Simulation summary

1. MgNi5Sn [P4/mmm]: BLYP volume 14.5 Å³/atom
2. Ca$_2$Co$_2$N$_3$ [C2/m]: LDA magnetic moment per atom 0.00 μB/atom
3. C$_{10}$H$_{24}$N$_2$NiO$_6$ [C2], at 4 GPa: r2SCAN+rVV10 a 9.258 Å, b lattice parameter 5.659 Å, unit cell dimension c 12.27 Å, theoretical density 1.790 g/cm³, ⟨d$_{NN}$⟩ 1.109 Å, minimum distance from Ni to its nearest neighbors 2.023 Å [experimental value: C10H24N2NiO6 (C2): a = 9.85, b = 6.428, c = 13.097 Å (single crystal, 150 K, single-crystal X-ray diffraction, on the paper's own axes)]
4. CsCl-type InLa [Pm-3m], on the lattice of MgLa: PET-MAD-S 1.6 (machine-learned potential) elastic modulus C$_{11}$ 31.38 GPa, elastic modulus C$_{12}$ 37.33 GPa, elastic modulus C$_{44}$ 24.79 GPa
5. Cd$_3$SeTe$_2$ [Immm]: r2SCAN volume 26.5 Å³/atom
6. ZrSc5Ru8In2 [P2/m]: PBEsol elastic Debye temperature θ$_D$ 379.4 K
7. C6H2B2Cl2Se4 [P-1], at 2 GPa: r2SCAN+D3(BJ) volume 16.6 Å³/atom
8. CoNi3Si4 [R3], +3% biaxial strain in the (11-20) plane: r2SCAN unit cell dimension c 7.868 Å, theoretical density 6.403 g/cm³, ⟨d$_{NN}$⟩ 2.339 Å, minimum distance from Co to its nearest neighbors 2.342 Å, distance from Co to its farthest first-shell neighbor 2.463 Å, (11-20) out-of-plane strain -2.624 %
9. Cu$_2$ZnGa$_2$S$_5$ [Cm], cell parameters taken from Cu$_2$ZnIn$_2$S$_5$: HSE06 calculated VBM–CBM gap 1.30 eV
10. Ni$_5$PdAl$_2$ [I4/mmm]: r2SCAN volume 11.6 Å³/atom
11. rhodplumsite (Rh$_3$Pb$_2$S$_2$), biaxially strained by -0.8% in the (0001) plane: PET-OMAD-S (machine-learned potential) volume 18.3 Å³/atom
12. Mn$_4$Fe$_3$Ni [I4/mmm]: MACE-MPA-0 (machine-learned potential) lowest q = 0 optical phonon frequency ν$_{opt}$ (minus sign if imaginary) 128.4 cm^-1
13. Hf3B4 [Immm], at 15 GPa: r2SCAN+SOC DOS near E$_F$ (about ±0.2 eV) 0.333 states/eV per atom
14. CdGa4Bi4Se [R3m], at 4 GPa: r2SCAN ΔV/V$_0$ -7.386 %
15. Cr$_2$Se$_2$ClI [Pmm2]: r2SCAN+rVV10 magnetic moment per atom 1.00 μB/atom
16. UPdAl [P-62m]: PBEsol magnetic moment per atom 0.70 μB/atom
17. Sn$_5$Se$_3$Te$_2$ [C2/m], at 1.5 GPa: MACE-MPA-0 (machine-learned potential) volume 28.6 Å³/atom
18. KNaCu$_2$C$_4$ [P4/mmm]: PBEsol volume 19.9 Å³/atom
19. Ag$_2$HgSiSSe$_3$ [Cm]: r2SCAN-L m$_e$* 0.18 m₀
20. Ti$_2$Co$_3$Cu$_2$ [R3m]: r2SCAN DOS near E$_F$ (about ±0.2 eV) 0.777 states/eV per atom, spin polarisation in the vicinity of the Fermi level -13.24 %, largest on-site spin moment 1.992 Bohr magnetons
21. CuInSbSe$_4$ [Imma]: r2SCAN+D4 ΔH$_f$ -0.38 eV/atom
22. Cs$_2$HfBr$_5$I [I4mm], biaxially strained by -1% in the (110) plane: HLE17 (remark: doubtful) m$_e$* 2.55 m₀
23. C$_6$H$_{16}$ClN [P31c], at 1 GPa: r2SCAN+D3(BJ) a 8.000 Å, unit cell dimension c 6.754 Å, theoretical density 1.221 g/cm³, ⟨d$_{NN}$⟩ 1.124 Å, minimum distance from Cl to its nearest neighbors 1.993 Å, distance from Cl to its farthest first-shell neighbor 1.993 Å [experimental value: C6H16ClN (P31c) at ambient pressure: a = 8.254, c = 6.996 Å (120 K, diffraction)]
24. Nb2VS4Te2 [P3m1]: rev-vdW-DF2 volume 21.5 Å³/atom